Within PBE+D3(BJ), Ge2Ni2Ru3Si3 (space group Cmmm, orthorhombic) is found to have a cell volume per atom of 12 Å³ per atom.

Within PET-OMat-S (machine-learned potential), Ge5N8Si (space group Pm, monoclinic) is found to have a formation energy of -0.3 eV atom⁻¹.

Within optB88-vdW, MnNiTe2 (space group R-3m, rhombohedral) (remark: doubtful) is found to have a net magnetic moment μ of 0.8 μB per atom.

Al3Ba3LaO12Ta (space group Amm2, orthorhombic) was studied in PBEsol, where its formation energy equals -3.0 eV atom⁻¹.

Within PBEsol, HfO8Si2Zr (space group I-4m2, tetragonal) (P = 5 GPa) is found to have a relative change in volume ΔV/V0 of -2.100 %.

Within PBEsol, Cl3I3Rb2Te (space group R3m, rhombohedral) is found to have a formation energy of -1.1 eV atom⁻¹.

HfNb2TiC4 (space group C2/m) (+1.2% biaxial strain in the (001) plane) was studied in PBE, where its DOS near EF (about ±0.2 eV) equals 0.326 states/eV per atom, its ΔE vs. the undeformed cell equals 6.116 meV atom⁻¹ and its average in-plane normal stress (+ tensile, − compressive) equals 6.925 GPa.

Within PBEsol, L10 CuNi (space group P4/mmm, tetragonal) is found to have a theoretical band gap of 0.0 eV.

Within PBEsol, NbSi2W (space group R-3m, rhombohedral) is found to have a DOS near EF (about ±0.2 eV) of 0.741 states/eV per atom and a ⟨vF⟩ of 4.795 10⁵ m/s.

MnFe2Ni3 (space group C2/m) was studied in PET-OMat-S (machine-learned potential) (remark: without LO-TO splitting), where its top zone-centre optical mode equals 275 cm-1.

Co11Ta5 (space group P4mm, tetragonal) was studied in MACE-MPA-0 (machine-learned potential) (remark: without LO-TO splitting), where its top zone-centre optical mode equals 220 cm-1.

orthorhombic La2O7Ti2 (space group Cmc2_1, orthorhombic) ((001)-plane biaxial strain: -1.5%) was studied in PET-OMat-S (machine-learned potential), where its cell volume per atom equals 13 Å³ per atom. Experiment gives unstrained La2O7Ti2 (P21) a volume of 12.65 Å³/atom (diffraction).

Within PBEsol, GeMg2O6Sn (space group R3, rhombohedral) (P = 8 GPa) is found to have a cell volume per atom of 10 Å³ per atom.

Within PBEsol, Al8Cd2NiPt (space group P2/m, monoclinic) ((001)-plane biaxial strain: -0.75%) is found to have a cell volume per atom of 18 Å³ per atom.

Within LDA, HgPbS2 (space group P3m1, trigonal) is found to have a cell volume per atom of 28 Å³ per atom.

Within LDA, Cd2Mn2SeTe3 (space group Cm, monoclinic) is found to have a net magnetic moment μ of 1.2 μB per atom.

GeO8Si2Sn (space group P3m1, trigonal) was studied in revTPSS, where its effective mass of electrons equals 0.57 m_e.

Ge4IrPd2Pt (space group Pm, monoclinic) was studied in PBEsol, where its formation energy equals -0.5 eV atom⁻¹.

Co3Cu2Si (space group P4_332, cubic) was studied in PBE, where its cell volume per atom equals 12 Å³ per atom.

Within PBE, GeN2OSi (space group Cm, monoclinic) ((100)-plane biaxial strain: -0.8%) is found to have a ΔE vs. the undeformed cell of 1.533 meV atom⁻¹ and an average in-plane normal stress (+ tensile, − compressive) of -2.060 GPa.

GeSi2N4 (space group Cc) (-3% biaxial strain in the (001) plane) was studied in PBE, where its ΔE vs. the undeformed cell equals 30.43 meV atom⁻¹ and its average in-plane normal stress (+ tensile, − compressive) equals -16.09 GPa.

Within PBE+D4, I2SSb2Se (space group Pmn2_1, orthorhombic) (under uniaxial strain of +2.4% in the [010] direction) (remark: doubtful) is found to have a hole effective mass (harmonic mean over directions) of 1.710 m_e.

Al2O6SrZr (space group Imm2, orthorhombic) (P = 3 GPa) was studied in PBE, where its theoretical band gap equals 3.5 eV.

AsIn3P2 (space group Imm2, orthorhombic) was studied in rSCAN, where its theoretical band gap equals 0.6 eV.

Cl8I3Sb (space group P-1, triclinic) (under uniaxial strain of +0.5% in the [100] direction) was studied in MACE-MPA-0+D3(BJ) (machine-learned potential), where its ΔE vs. the undeformed cell equals 0.035 meV atom⁻¹ and its σ_uniaxial (tensile > 0) equals 0.071 GPa.

CaO6SnSrTi (space group Pmmm, orthorhombic) (P = 7.5 GPa) was studied in rigid-ion Morse (force field), where its cell volume per atom equals 12 Å³ per atom.

Within SCAN, MoW7 (space group C2/m, monoclinic) ((001)-plane biaxial strain: +2.4%) is found to have a theoretical band gap of 0.0 eV.

18R-ZnS (space group R3m) (+1.5% biaxial strain in the (0001) plane) was studied in PBE, where its ΔE vs. the undeformed cell equals 3.689 meV atom⁻¹ and its average in-plane normal stress (+ tensile, − compressive) equals 2.090 GPa.

Within PBE, MgTe4Y2 (space group P-6m2, hexagonal) ((0001)-plane biaxial strain: +1%) is found to have a lowest optical-branch frequency at the BZ center (negative for an imaginary mode) of 29.73 cm-1.

Within PBE, AlCuO2 (space group P3m1, trigonal) is found to have an a-axis lattice constant of 3.077 Å, a unit-cell parameter c of 5.582 Å, a mass density of 4.445 g/cm³, a ⟨dNN⟩ of 1.838 Å and a shortest distance between copper and a neighbouring atom of 2.059 Å. As measured, AlCuO2 (rhombohedral, R-3m) has a density of 5.104 g/cm³ (X-ray).

Within SevenNet-0 (machine-learned potential), Ba4O5Sr (space group I4/mmm, tetragonal) is found to have a formation energy of -2.6 eV atom⁻¹.

NiSi (space group Pmmn, orthorhombic) (under uniaxial strain of +1.2% in the [010] direction) was studied in PBE, where its DOS near EF (about ±0.2 eV) equals 0.290 states/eV per atom, its ⟨vF⟩ equals 5.773 10⁵ m/s, its ΔE vs. the undeformed cell equals 0.272 meV atom⁻¹ and its σ_uniaxial (tensile > 0) equals 0.640 GPa.